Simulation summary

Formula  Symmetry  System  Theory  Remark  Result  measured
ordered CdSe0.25Te0.25S0.5  Amm2, #38  -0.8% (100) biaxial strain  HSE06@PBE  -  calculated smallest direct gap 1.141 eV  -
Ti3MoAl2  Cmmm  -  r²SCAN+SOC  -  formation energy -0.4 eV/atom  -
HfIn2CdO6  P-6m2, #187  -  SevenNet-0 (machine-learned potential)  without LO-TO splitting  highest zone-center phonon frequency 705 cm-1  -
ZrYGe  P4/nmm, #129  -  r2SCAN meta-GGA  -  elastic constant C33 177.3 GPa; elastic constant C44 54.51 GPa; Poisson's ratio (Hill average) 0.262; longitudinal speed of sound in a polycrystal 5.026 km/s; transverse speed of sound in a polycrystal 2.854 km/s; elastic Debye temperature 331.1 K  -
Sn2NiCu4Ag  Pm, #6  -  r²SCAN+rVV10  doubtful: it includes the strain energy of another functional's geometry  formation energy 0.0 eV/atom  -
ordered AlZrTe0.5Se0.5  P4mm, #99  -  OFR2  -  density of states within about 0.2 eV of the Fermi level 0.688 states/eV per atom  -
SnAlSc6  P4/mmm, #123  -  r2SCAN meta-GGA  -  volume 22 Å³/atom  -
ordered NbAs0.5P0.5  Cm, #8  ε_[001] = -1.5%, uniaxial  r2SCAN meta-GGA  -  lattice constant a 12.14 Å; lattice constant b 3.420 Å; lattice constant c 10.02 Å; density 7.274 g/cm³; mean distance to the nearest neighbour 2.554 Å; shortest distance from As to its first shell of neighbours 2.584 Å  -
C6Br4O6Ru2  C2/m, #12  -  HSE06+D3  doubtful  hole mass (harmonic mean over directions) 5.052 m_e  -
FeCo  C2/m, #12  ε_biax = +3% in the (001) plane, all other strains zero  DFT (PBEsol)  -  density of states within about 0.2 eV of the Fermi level 1.953 states/eV per atom; mean Fermi velocity 1.946 10⁵ m/s; spin polarisation near the Fermi level 29.96 %; largest spin moment on one atom 1.016 μB; energy relative to the unstrained cell 28.79 meV/atom; mean in-plane stress, positive in tension 11.61 GPa  unstrained Fe0.5Co0.5 (alloy): ordered moment = 2.9 μB (for Fe, neutron diffraction)
hexagonal LiO  P6_3/mmc, #194  initial symmetry P63/mmc  DFT-LDA  -  formation energy -1.6 eV/atom  formation enthalpy = -151.7 kcal/mol for Li2O2 (298 K)
CdCu2SiSSe3  Cm, #8  -  r2SCAN meta-GGA  -  formation energy -0.5 eV/atom  -
Sc3As2Se  C2/c  -  MACE-MPA-0 (machine-learned potential)  -  shear modulus (Hill average) 57.36 GPa; Young's modulus (Hill average) 138.2 GPa; highest zone-centre vibration of the computed cell 234.8 cm⁻¹; energy relative to the Immm order -0.751 meV/atom; Poisson's ratio (Hill average) 0.204; longitudinal speed of sound in a polycrystal 5.616 km/s  -
Sn4CoMn3  P4/mmm, #123  -  DFT (PBEsol)  -  formation energy 0.2 eV/atom  -
C16H30Si2  P-1  at 1.5 GPa  non-SCC DFTB+LJ (tight binding)  -  calculated smallest direct gap 4.140 eV  -
SnCaS2  P4/mmm, #123  -  r2SCAN meta-GGA  -  shear modulus (Hill average) 34.07 GPa; Young's modulus (Hill average) 85.99 GPa; energy relative to the P21/m structure -18.31 meV/atom; Poisson's ratio (Hill average) 0.262; longitudinal speed of sound in a polycrystal 5.224 km/s; transverse speed of sound in a polycrystal 2.967 km/s  -
HfNbSe4  P-3m1  -  PBEsol+DMFT  -  largest lasting moment of a d shell in the paramagnet 0.244 μB; largest instantaneous moment of a d shell 1.717 μB; mass enhancement of the quasiparticles 1.178  -
PbSrO2  P-3m1, #164  -  r2SCAN meta-GGA  -  formation energy -1.9 eV/atom  -
HfGeO4  Cmmm, #65  -  MACE-MPA-0 (machine-learned potential)  -  formation energy -2.7 eV/atom  -
In3Pd4  R-3, #148  ε_[1-100] = +2.25%, uniaxial  HSE06 hybrid DFT  -  density of states within about 0.4 eV of the Fermi level 0.293 states/eV per atom; energy relative to the unstrained cell 2.124 meV/atom; uniaxial stress, positive in tension 0.858 GPa  -
MnCu4Si2S7  C2, #5  -  r2SCAN meta-GGA  -  mean electron effective mass 1.62 m_e  -
Th4N2Sb2SO  C222, #21  same cell size and shape as Th4N2Bi2SO  DFT (PBEsol)  doubtful: the gap is so narrow that the bands may be inverted  hole mass (harmonic mean over directions) 0.217 m_e  -
L12 Pd3Ti  -  ε_[111] = -2.4%, uniaxial  EAM (force field)  -  volume 16 Å³/atom  unstrained Pd3Ti (Pm-3m): volume = 13.94 Å³/atom (diffraction)
AmBr3  P6_3/m, #176  -  PBEsol+SOC  doubtful  density of states within about 0.2 eV of the Fermi level 1.645 states/eV per atom  -